Calculated properties

We ran MACE-MPA-0 (machine-learned potential) on MnCo6Pt (Pmm2) and found that its shear modulus (Hill average) is 82.09 GPa, its Young's modulus (Hill average) is 212.4 GPa, its highest zone-centre vibration of the computed cell is 240.4 cm⁻¹, its Poisson's ratio (Hill average) is 0.294, its longitudinal speed of sound in a polycrystal is 5.164 km/s and its transverse speed of sound in a polycrystal is 2.790 km/s.

When ordered Mo0.5W0.5 (P4/mmm) (superlattice period 3 + 3) is calculated with DFT (PBEsol) (remark: doubtful: differences from other cells or methods may come from unequal k-meshes, smearings or other settings), the shear modulus (Hill average) is 136.5 GPa and the Young's modulus (Hill average) is 355.9 GPa.

When TiCu2 (P6/mmm) is calculated with PET-OMat-S (machine-learned potential), the shear modulus (Hill average) is 60.93 GPa, the Young's modulus (Hill average) is 159.1 GPa, the elastic constant C11 is 245.6 GPa, the elastic constant C12 is 97.45 GPa, the elastic constant C13 is 65.32 GPa and the elastic constant C33 is 280.0 GPa.

When Cu2InAlS2TeSe (P1) (superlattice period 1 + 1) is calculated with PET-MAD-S 1.6 (machine-learned potential), the shear modulus (Hill average) is 25.31 GPa, the Young's modulus (Hill average) is 66.98 GPa, the highest zone-centre vibration of the computed cell is 404.5 cm⁻¹, the Poisson's ratio (Hill average) is 0.323, the longitudinal speed of sound in a polycrystal is 4.420 km/s and the transverse speed of sound in a polycrystal is 2.259 km/s.

When NaLiLaBiSe4 (Pm) (superlattice period 2 + 2) is calculated with PET-OMat-S (machine-learned potential), the shear modulus (Hill average) is 16.88 GPa, the Young's modulus (Hill average) is 43.07 GPa, the Poisson's ratio (Hill average) is 0.276, the longitudinal speed of sound in a polycrystal is 3.190 km/s, the transverse speed of sound in a polycrystal is 1.775 km/s and the elastic Debye temperature is 196.5 K.

In experiments on W (Im-3m), the shear modulus is 153 GPa (bcc), the Young's modulus is 410 GPa (bcc), the C11 is 501 GPa (cubic, single crystal, 293 K), the C12 is 198 GPa (bcc, single crystal, 298 K), the C44 is 160 GPa (bcc) and the Poisson's ratio is 0.28 (bcc). When wolfram (W) is calculated with PET-OMAD-S (machine-learned potential), the shear modulus (Hill average) is 118.9 GPa, the Young's modulus (Hill average) is 314.4 GPa, the elastic constant C11 is 439.1 GPa, the elastic constant C12 is 222.5 GPa, the elastic constant C44 is 126.6 GPa and the Poisson's ratio (Hill average) is 0.322.

When Sr2CdNBi (P4/mmm) is calculated with PET-MAD-S 1.6 (machine-learned potential), the shear modulus (Hill average) is 36.27 GPa, the Young's modulus (Hill average) is 88.50 GPa, the elastic constant C11 is 99.25 GPa, the elastic constant C12 is 12.81 GPa, the elastic constant C13 is 39.49 GPa and the elastic constant C33 is 95.38 GPa.

When SrLiP (P-6m2) is calculated with hybrid DFT (HSE06), the shear modulus (Hill average) is 32.23 GPa, the Young's modulus (Hill average) is 78.26 GPa, the elastic constant C11 is 106.2 GPa, the elastic constant C12 is 26.90 GPa, the elastic constant C13 is 10.18 GPa and the elastic constant C33 is 104.6 GPa.

When Ni2PdPtSi2 (P4mm) (1 + 1 superlattice) is calculated with PET-OMat-S (machine-learned potential), the shear modulus (Hill average) is 63.36 GPa, the Young's modulus (Hill average) is 171.5 GPa, the highest zone-centre vibration of the computed cell is 439.6 cm⁻¹, the Poisson's ratio (Hill average) is 0.353, the longitudinal speed of sound in a polycrystal is 5.227 km/s and the transverse speed of sound in a polycrystal is 2.489 km/s.

When La2AlFeO6 (R-3m) (superlattice period 2 + 2) is calculated with MACE-MPA-0 (machine-learned potential), the shear modulus (Hill average) is 99.54 GPa, the Young's modulus (Hill average) is 250.5 GPa, the Poisson's ratio (Hill average) is 0.258, the longitudinal speed of sound in a polycrystal is 6.862 km/s, the transverse speed of sound in a polycrystal is 3.918 km/s and the elastic Debye temperature is 571.1 K.

We ran SevenNet-l3i5 (machine-learned potential) on Sc2Hf4AsP (Amm2) (superlattice period 1 + 1) and found that its shear modulus (Hill average) is 38.44 GPa, its Young's modulus (Hill average) is 103.6 GPa, its highest zone-centre vibration of the computed cell is 287.0 cm⁻¹, its Poisson's ratio (Hill average) is 0.348, its longitudinal speed of sound in a polycrystal is 4.199 km/s and its transverse speed of sound in a polycrystal is 2.028 km/s.

When HgSe (F-43m) is measured, the shear modulus is 14.8 GPa (isotropic average of measured elastic constants), the C11 is 62.2 GPa (zinc blende, 292 K, ultrasound), the C12 is 44 GPa (300 K), the C44 is 22.7 GPa (zinc blende, 292 K, ultrasound) and the Poisson's ratio is 0.361 (isotropic average of measured elastic constants). We ran DFT (PBEsol) on zinc-blende HgSe (F-43m) and found that its shear modulus (Hill average) is 14.46 GPa, its Young's modulus (Hill average) is 39.67 GPa, its elastic constant C11 is 61.53 GPa, its elastic constant C12 is 46.46 GPa, its elastic constant C44 is 22.33 GPa and its Poisson's ratio (Hill average) is 0.372.

Experiment gives CdTe (F-43m) a shear modulus of 14 GPa (polycrystal, 298 K) and a Young's modulus of 36.5 GPa (polycrystal, 298 K, hot-pressed). When wurtzite cadmium(II) telluride (P6_3mc) is calculated with DFT (PBEsol), the shear modulus (Hill average) is 13.79 GPa, the Young's modulus (Hill average) is 37.29 GPa, the elastic constant C11 is 61.04 GPa, the elastic constant C12 is 35.02 GPa, the elastic constant C13 is 28.37 GPa and the elastic constant C33 is 71.55 GPa.

When GdLuO3 (P3m1) (superlattice period 1 + 1) is calculated with DFT (r2SCAN), the shear modulus (Hill average) is 46.48 GPa, the Young's modulus (Hill average) is 126.6 GPa, the highest zone-centre vibration of the computed cell is 507.9 cm⁻¹, the largest spin moment on one atom is 6.748 μB, the Poisson's ratio (Hill average) is 0.362 and the longitudinal speed of sound in a polycrystal is 4.791 km/s.

When Ca2Ir2In (Immm) is calculated with PET-OMAD-S (machine-learned potential), the shear modulus (Hill average) is 36.76 GPa, the Young's modulus (Hill average) is 96.81 GPa, the Poisson's ratio (Hill average) is 0.317, the longitudinal speed of sound in a polycrystal is 3.919 km/s, the transverse speed of sound in a polycrystal is 2.030 km/s and the elastic Debye temperature is 243.1 K.

We ran PET-OMat-S (machine-learned potential) on HfTi6In (P-6m2) and found that its shear modulus (Hill average) is 21.95 GPa, its Young's modulus (Hill average) is 61.14 GPa, its elastic constant C11 is 125.2 GPa, its elastic constant C12 is 88.83 GPa, its elastic constant C13 is 70.78 GPa and its elastic constant C33 is 142.8 GPa.